Computed values

With DFT-PBEsol, we obtain for tetragonal MgO (P4₂/mnm) a cell volume per atom of 12 Å³/atom. Experiment gives MgO (Fm-3m) a volume of 9.35 Å³/atom (300 K, diffraction).